DFT results

Calculations on SrSb4O6Br2 in No. 139 (+0.75% biaxial strain in the (001) plane) with HSE06+D3 yield a volume of 18 Å³ per atom.

With DFT (r2SCAN), we obtain for Lu2ScAlO6 in No. 12 a theoretical smallest direct gap of 4.535 eV.

Calculations on half-Heusler ZrPdPb in F-43m with DFT (LDA) yield a theoretical smallest direct gap of 0.987 eV.

With MS1, we obtain for Ga4B3As7 in R3m (+2% biaxial strain in the (0001) plane) a theoretical smallest direct gap of 0.470 eV.

With hybrid DFT (HSE06), we obtain for MgPb2S2Se in No. 107 a theoretical smallest direct gap of 1.542 eV.

Calculations on Ti2MoPt in No. 123 with MACE-MPA-0 (machine-learned potential) yield a bulk modulus of 176 GPa.

With hybrid DFT (HSE06), we obtain for InGaO3 II (+1.5% shear strain between [1-100] and [0001]) a theoretical band gap of 3.3 eV. In experiments on unstrained InGaO3 (β-Ga2O3 type, C2/m), the band gap is 3.3 eV (approximate).

With DFT-PBEsol, we obtain for delafossite PtCoO2 (-2% uniaxial strain along [1-100]) a density of states within about 0.2 eV of the Fermi level of 0.190 states/eV per atom, a mean Fermi velocity of 5.952 10⁵ m/s, an energy relative to the unstrained cell of 3.565 meV/atom and a uniaxial stress, positive in tension of -5.801 GPa.

With hybrid DFT (HSE06), we obtain for Nb4Li3 in No. 191 an energy of formation of 0.4 eV per atom.

With hybrid DFT (HSE06), we obtain for orthorhombic neptunium a volume of 18 Å³ per atom. Experimentally, it has a volume of 19.22 Å³/atom (diffraction).

With MACE-MPA-0 (machine-learned potential), we obtain for Ba2SrTi3O9 in No. 38 (-1.5% biaxial strain in the (010) plane) an energy relative to the unstrained cell of 5.820 meV/atom and a mean in-plane stress, positive in tension of -4.905 GPa.

With r2SCAN+SOC, we obtain for Fr3HCl2 in P-3m1 a mean electron mass of 0.44 electron masses.

With DFT (r2SCAN), we obtain for Pt3Pd2In in Fddd (at 7.5 GPa) a longest distance from In to its first shell of neighbours of 2.822 Å and a change in volume of -3.237 %.

With HSE06+D3, we obtain for C5H5Cl3Zr in No. 11 (at 1.5 GPa) a mean electron mass of 2.12 electron masses.

With DFT-PBEsol, we obtain for TiCo6Ge6 in No. 191 (-3% uniaxial strain along [11-20], other dimensions held) (remark: doubtful: the average over energy may be far from the value at the Fermi level itself, and can even change the other way) a density of states within about 0.4 eV of the Fermi level of 0.778 states/eV per atom.

With DFT-PBEsol, we obtain for Ti6W5Al in Immm (+3% uniaxial strain along [100]) a density of states within about 0.4 eV of the Fermi level of 1.093 states/eV per atom, an energy relative to the unstrained cell of 6.821 meV/atom and a uniaxial stress, positive in tension of 5.247 GPa.

Calculations on LiSc4Co2 in R-3m with DFT-PBEsol yield an elastic constant C33 of 96.89 GPa, an elastic constant C44 of 37.26 GPa, a Poisson's ratio (Hill average) of 0.398, a longitudinal speed of sound in a polycrystal of 5.036 km/s, a transverse speed of sound in a polycrystal of 2.070 km/s and an elastic Debye temperature of 270.1 K.

Calculations on CoPdNi3 in No. 44 with EAM (force field) yield a shear modulus (Hill average) of 59.54 GPa, a Young's modulus (Hill average) of 158.9 GPa, a Poisson's ratio (Hill average) of 0.335, a longitudinal speed of sound in a polycrystal of 5.008 km/s, a transverse speed of sound in a polycrystal of 2.496 km/s and an elastic Debye temperature of 365.6 K.

Calculations on Cu2SiTe3 in No. 44 with DFT-PBEsol yield a volume of 25 Å³ per atom.

With r2SCAN+rVV10, we obtain for a sheet of VCl3 an electron affinity of 6.1 eV.

Calculations on LiGe2P3 in No. 9 with hybrid DFT (HSE06) yield a hole mass (harmonic mean over directions) of 0.293 m_e.

Calculations on Cr3Sn in No. 223 with hybrid DFT (HSE06) yield a density of states within about 0.2 eV of the Fermi level of 0.483 states/eV per atom.

Calculations on Ga3AsBi2 in No. 123 with PET-OMAD-S (machine-learned potential) yield an energy of formation of 0.1 eV per atom.

Calculations on a nanosheet of Pb4Se3Te with DFT-PBEsol yield a mean distance to the nearest neighbour of 2.838 Å, a height between the outermost atoms of 3.127 Å, a lattice constant a of 4.381 Å, a lattice constant b of 8.753 Å and a mean distance from the Pb site to its first shell of neighbours of 3.016 Å.

With DFT (r2SCAN), we obtain for AlInPSb in Pm a hole mass (harmonic mean over directions) of 0.193 m_e.

With DFT-PBEsol, we obtain for TiIrCuAl5 in P3m1 (+2% biaxial strain in the (0001) plane) a volume of 16 Å³ per atom.

With PBEsol+DMFT, we obtain for SrPdSb2O6 in No. 146 a theoretical band gap of 0.9 eV.

With PBEsol+SOC, we obtain for BaYMn4P4 in P4/mmm (at 1.5 GPa) a net moment of 0.5 μB per atom.

With hybrid DFT (HSE06), we obtain for Hf2ZrVMn2Si4 in No. 8 a density of states within about 0.2 eV of the Fermi level of 0.322 states/eV per atom.

Calculations on MgZnSi2O6 in No. 156 (on the lattice of CdZnSi2O6) with DFT-PBEsol yield a mean electron mass of 0.28 electron masses.

Calculations on PbGeBr4 in No. 10 with DFT (LDA) (remark: doubtful) yield a hole mass (harmonic mean over directions) of 0.706 m_e and an energy relative to the C2 structure of -1.36 meV/atom.

Calculations on MnAuNiAl in No. 47 with hybrid DFT (HSE06) (remark: not the ground state; doubtful: it relaxed to a cell whose proportions differ from the given one's by over 8%) yield a volume of 15 Å³ per atom.